crystal & symmetry & case & functional & remark & result & observed \\
\hline
ZrNiSi2 & Pmn21 & -0.8% biaxial strain in the (001) plane & DFT (LDA) & - & volume 13.6 Å³/atom & - \\
BiSbO4 & Cmmm & +0.8% uniaxial strain along [010] & DFT-PBE & - & d_max from Sb to its first coordination shell 2.101 Å; mean transverse normal strain -0.079 % & - \\
MoSTe & - & 2D form, -2% biaxial strain in its plane & DFT-r2SCAN & - & strain energy per atom 12.05 meV atom⁻¹; avg. in-plane σ2D (tension > 0) -2.954 N/m & - \\
AgSe & C2/c & - & PET-OMAD-S (machine-learned potential) & - & energy relative to the C2/c phase 0.00 meV atom⁻¹ & - \\
HfV2N3 & P-3m1 & - & DFT-r2SCAN & - & calculated band gap 0.00 eV & - \\
Ti2Sn2S7Se & P3m1 & -0.8% uniaxial strain along [1-100] & PBE+D3(BJ) & - & volume 20.9 Å³/atom & - \\
Co & Fm-3m & - & DFT-PBE & - & DOS within ~0.2 eV of EF 1.168 states/eV per atom; mean carrier speed at the Fermi energy 3.755 10⁵ m/s; spin polarisation in the vicinity of the Fermi level -73.67 %; maximum atom-resolved spin moment 1.650 Bohr magnetons & Co (cubic close-packed (fcc), nanocrystalline, Fm-3m): ordered moment = 1.8 μB (film, 21.6 nm, for Co, 300 K, SQUID magnetometry) \\
Hf2VN3 & I4/mmm & on the lattice of Hf2ZrN3 & DFT-PBEsol & doubtful & DOS within ~0.2 eV of EF 0.495 states/eV per atom & - \\
ordered In0.4Ga0.6Sb & C2 & - & PBE+D3 & - & volume 32.2 Å³/atom & - \\
1T-HfSe2 & - & -3% biaxial strain in the (0001) plane, other dimensions held & PBE+D3(BJ) & - & mean nearest-neighbour (NN) spacing 2.646 Å; shortest Se–neighbor distance in the first coordination shell 2.646 Å; d_max from Se to its first coordination shell 2.646 Å & - \\
CuGaSiO4 & Cc & +0.5% biaxial strain in the (001) plane & DFT-PBE & - & CBM effective mass 1.43 m₀ & - \\
Si5C3Ge2 & R3m & +3% biaxial strain in the (0001) plane & PET-OMAD-S (machine-learned potential) & - & volume 14.4 Å³/atom & - \\
LiLaCdP2 & Pmmm & at 5 GPa & vdW-DF-C09 & - & DOS within ~0.2 eV of EF 0.209 states/eV per atom & - \\
Cd2InGa3O8 & R-3m & - & DFT-PBEsol & - & polycrystalline shear modulus in the Voigt-Reuss-Hill approximation 53.99 GPa; Young's modulus (Voigt–Reuss–Hill average) 145.6 GPa; elastic stiffness coefficient c11 235.8 GPa; elastic stiffness coefficient c12 114.0 GPa; elastic stiffness coefficient c13 112.8 GPa & - \\
VNbO4 & I-4m2 & - & DFT-PBEsol & - & crystal density 4.812 g/cc; mean nearest-neighbour (NN) spacing 1.969 Å; unit-cell edge length a 3.857 Å; cell length c 9.641 Å; shortest V nearest-neighbor distance 1.971 Å & - \\
SiVN2F2 & Pm & - & DFT-PBEsol & - & crystal density 3.070 g/cc; mean nearest-neighbour (NN) spacing 1.688 Å; unit-cell edge length a 5.073 Å; unit-cell parameter b 2.922 Å; cell length c 5.292 Å; β angle of the conventional unit cell 90.88 ° & - \\
Ti5SiN8 & F-43m & +2% biaxial strain in the (001) plane & mBJ & - & direction-averaged hole mass mh (harmonic mean) 0.832 m₀ & - \\
CdCuAl4O8 & F-43m & +2% biaxial strain in the (001) plane & DFT-PBE & - & calculated band gap 0.00 eV & - \\
InAlP2 & P-4m2 & -1% uniaxial strain along [001] & GW (G0W0 from PBE) & - & calculated band gap 2.28 eV & Al0.5In0.5P (alloy, F-43m): smallest direct gap = 2.69 eV (film, 5 K) \\
Mg4CdZnO6 & P2/m & at 8 GPa & DFT-PBEsol & - & d_max from Zn to its first coordination shell 2.191 Å; relative volume variation -4.443 % & - \\
WMo2ReS8 & P3m1 & +2% biaxial strain in the (0001) plane & PBE+D3(BJ) & - & lattice strain perpendicular to the (0001) planes -0.854 % & - \\
MgCdZn3S5 & R3m & - & DFT-PBE & - & volume 21.8 Å³/atom & - \\
Bi2InSbTe6 & - & 2D form & DFT-PBEsol & - & CBM effective mass 0.24 m₀ & - \\
Bi2S2ICl & Pmn21 & - & r2SCAN+D3(BJ) & - & calculated lowest direct bandgap 2.316 eV & - \\
ZB InP & - & - & DFT-PBE & - & volume 26.4 Å³/atom & volume = 25.03 Å³/atom (diffraction) \\
VPBr & P-6m2 & - & DFT-PBE & doubtful: it includes the strain energy of another functional's geometry & heat of formation -0.21 eV per atom & - \\
WMo3SSe7 & - & 2D form & WC & doubtful & EA 4.01 eV & - \\
ZnGeBr6 & - & sheet & DFT-PBEsol & - & calculated lowest direct bandgap 1.542 eV & - \\
layered LiCoO2 & R-3m & +2% biaxial strain in the (0001) plane & DFT-PBE & - & calculated band gap 0.94 eV & - \\
VSiC2 & P63mc & - & DFT-PBEsol & - & lowest ω_opt(Γ) (< 0 if imaginary) 107.3 cm⁻¹ & - \\
Bi2Se & P-3m1 & +2.4% uniaxial strain along [11-20] & PBE+D3(BJ) & doubtful & DOS within ~0.4 eV of EF 0.456 states/eV per atom; strain energy per atom 2.385 meV atom⁻¹ & - \\
TiHf2TaSi4 & Pmmm & - & RPBE & doubtful: it includes the strain energy of another functional's geometry & heat of formation -0.35 eV per atom & - \\